Simulation summary

Formula  Space group  Case  Theory  Remark  Result  experiment
hexagonal Cu<sub>3</sub>O<sub>2</sub>Se  P-6m2  at 2.5 GPa  PBEsol  doubtful  electronic DOS in a window of about ±0.4 eV centered on the Fermi energy 0.510 states/eV per atom  -
t-elemental selenium  -  -1.6% biaxial strain in the (10-10) plane  PBE+D3(BJ)  -  calculated energy band gap 0.55 eV  unstrained Se (hexagonal selenium, P3121): band gap 1.8 eV (quoted experimental value)
rhombohedral Zr<sub>3</sub>CN  R-3  -3% biaxial strain in the (0001) plane  PBEsol  -  electronic DOS in a window of about ±0.2 eV centered on the Fermi energy 0.669 states/eV per atom; E(ε) − E(0) 33.38 meV/atom; mean in-plane stress σ<sub>∥</sub> (positive = tensile) -12.57 GPa  -
rhombohedral Al<sub>5</sub>P<sub>2</sub>As<sub>2</sub>Sb  R3m  -  GFN1-xTB (tight binding)  without LO-TO splitting  highest Γ-point phonon frequency 460 1/cm  -